Simulation summary

Crystal & Space group & Functional & Volume [Å³/atom] & measured \\
\hline
C₉H₁₂CuN₄O₆ & P-1 & r2SCAN+rVV10 & 9 & - \\
Ba₃Pd₃Cu & C2/m & r2SCAN & 28 & - \\
LaFe9Al2 & P4/mbm & r2SCAN & 14 & - \\
RbMgVI6 & C2 & r2SCAN+U+rVV10 & 41 & - \\
C₇H₁₁CuI₂N₂ & C2/m & r2SCAN+rVV10 & 12 & volume 12.62 Å³/atom (296 K, diffraction) \\
C₈H₆N₂ & P2₁2₁2₁ & r2SCAN+rVV10 & 9 & - \\
Ca₂CuRhO₆ & P2₁/c & r2SCAN & 11 & - \\
Fr₂NaAsO₄ & P2₁/m & r2SCAN & 20 & - \\
BaAg₂Te₂Se₆ & P-1 & r2SCAN+rVV10 & 27 & - \\
AgCu(BF₄)₂ & P-3m1 & r2SCAN & 13 & - \\
La₄RhPt & C2/c & r2SCAN & 32 & - \\
Pd₄Pt₅Cu & P4/mmm & r2SCAN & 15 & - \\
AcMg₂NbN₄ & Pmn2₁ & r2SCAN & 15 & - \\
Sr₄PCl₅ & Immm & r2SCAN+rVV10 & 30 & - \\
CaNiGe2O6 & C2/c & r2SCAN+U & 12 & - \\
HfPd₂ & I4/mmm & r2SCAN & 17 & - \\
Co₂Mn₃Sn(PO₄)₆ & P1 & r2SCAN+U & 12 & - \\
PdTh₂Se₄ & Fdd2 & r2SCAN+rVV10 & 25 & - \\
Pd₃In₂Ga₂ & Immm & r2SCAN & 18 & - \\
La₂PdSi₃ & P6/mmm & r2SCAN & 22 & - \\
Fe₃CrV₄O₁₆ & C2 & r2SCAN+U & 12 & - \\
Co₂GaGe & P4/mmm & r2SCAN & 12 & - \\
Y₆Cu₂In & Immm & r2SCAN & 27 & - \\
MgIr₂Si₂ & I4/mmm & r2SCAN & 16 & - \\
CaLa12Y3 & P4/mmm & r2SCAN & 38 & - \\
La₂Pt₃CuSb₄ & P-4m2 & r2SCAN & 23 & - \\
V₂Te₃Se & C2/m & r2SCAN+rVV10 & 24 & - \\
ZrCoSn & F-43m & r2SCAN & 19 & ZrCoSn (P-62m): volume 17.48 Å³/atom (diffraction) \\
KCdAcBr₆ & P-31c & r2SCAN+rVV10 & 37 & - \\
Cs₃LaAc₂S₆ & C2/m & r2SCAN+rVV10 & 34 & - \\
CeNiGe & P6₃/mmc & r2SCAN & 19 & CeNiGe (Pnma): volume 18.83 Å³/atom (diffraction) \\
LaTaO4 & I41/a & r2SCAN & 14 & LaTaO4 (Cmc21): volume 13.63 Å³/atom (diffraction) \\